DFT (r2SCAN) gives hexagonal diamond tin a DOS(EF) of 0.013 states/eV per atom.
DFT (PBEsol) gives ReMoO6 (P6/mmm) (biaxial ε∥ = +2%, (10-10) plane) a c-axis length of 7.717 angstrom, a density of 5.139 g/cm3, a ⟨dNN⟩ of 1.897 angstrom, a minimum first-shell coordination distance d_min of Re of 1.889 angstrom, a maximum first-shell bond length around rhenium of 1.924 angstrom and a strain component in the direction normal to (10-10) of -0.652 %.
DFT (LDA) gives cubic perovskite strontium titanate a lowest optical-branch frequency at the BZ center (negative for an imaginary mode) of 66.19 cm⁻¹.
DFT (PBE) gives CaZn2N2 (P-3m1) (on the lattice of SrZn2N2) a lowest optical-branch frequency at the BZ center (negative for an imaginary mode) of 107.6 cm⁻¹.
DFT (PBEsol) gives RuCuAl (Fmmm) (uniaxial [001] strain of +1.6%) a maximum first-shell bond length around ruthenium of 2.916 angstrom and an average lateral strain of -0.501 %.
DFT (PBE) gives KOsCa2O6 (Fm-3m) a formation enthalpy of -1.6 eV atom⁻¹.
DFT (PBE) gives CuGaO2 (copper gallium oxide) (P3m1) a density of states N(E) averaged over approximately EF ± 0.2 eV of 0.413 states/eV per atom, a Fermi-surface average of vF of 1.434 10⁵ m/s, a DOS spin polarization near EF of -26.55 % and a largest on-site spin moment of 0.143 μ_B.
DFT (PBE) predicts that Hf3SnO8 (Amm2) (remark: doubtful: it includes the strain energy of another functional's geometry) has a formation enthalpy of -3.0 eV atom⁻¹.
DFT (PBEsol) gives IrCo6 (Cmcm) a density of states N(E) averaged over approximately EF ± 0.4 eV of 1.324 states/eV per atom, a DOS spin polarization near EF of -40.63 % and a largest on-site spin moment of 1.735 μ_B.
DFT (LDA) predicts that LiCdGa2 (P2/m) has a density of states N(E) averaged over approximately EF ± 0.4 eV of 0.338 states/eV per atom.
rev-vdW-DF2 gives MnPS3 (manganese phosphorus trisulfide) (C2/m) (remark: not the ground state) a magnetic moment of 1.0 Bohr magnetons per atom.
DFT (PBE) predicts that Cr4MoGe3 (I4/mcm) has a largest on-site spin moment of 1.820 μ_B.
MACE-MPA-0 (machine-learned potential) predicts that CuIn2GeO6 (P-6m2) (external pressure of 16 GPa) has a volume of 11 Å3/atom.
PET-OMAD-S (machine-learned potential) predicts that SnSi9 (R3m) has a volume of 21 Å3/atom.
DFT (PBEsol) gives Ni2AsBr (P-4m2) a volume of 18 Å3/atom.
LDA (VWN) predicts that Ru3WO8 (R-3) has a calculated band gap of 0.0 eV.
PBE+D3 gives PbGeC2 (P-4m2) (uniaxial [110] strain of -2%) a volume of 15 Å3/atom.
GW (G0W0 from PBE) predicts that CuPt-ordered Ga2PAs has a calculated band gap of 1.5 eV. As measured, Ga2PAs (alloy, F-43m) has a band gap of 2.0 eV (300 K).
MACE-MPA-0 (machine-learned potential) gives KBiO2 (R-3m) a modulus of rigidity (Hill average) of 34.23 GPa, a VRH Young's modulus of 87.72 GPa, a stiffness matrix element C11 of 128.0 GPa, a stiffness matrix element C12 of 45.40 GPa, a stiffness matrix element C13 of 38.00 GPa and a stiffness matrix element C33 of 106.8 GPa.
DFT (PBEsol) predicts that TaMo3As4 (Fmm2) has a calculated band gap of 0.0 eV.
DFT (r2SCAN) predicts that Li2TiF6 (lithium hexafluorotitanate) (P4_2/mnm) (uniaxial [100] strain of -1.5%) has a lowest optical-branch frequency at the BZ center (negative for an imaginary mode) of 70.98 cm⁻¹, a mean high-frequency relative permittivity of 2.381 and a mean long-wavelength refractive index of 1.543.
HSE06@PBE predicts that a two-dimensional (2D) nanosheet of Sn2SSe3 (remark: doubtful) has an electron affinity χ of 5.1 eV.
HSE06@PBE predicts that Ge5SiN8 (Pm) (uniaxial [001] strain of +1%) has a calculated minimum vertical band gap of 3.669 eV.
PET-OMat-S (machine-learned potential) predicts that Pd5AuSn2 (Amm2) has a modulus of rigidity (Hill average) of 31.15 GPa and a VRH Young's modulus of 86.90 GPa.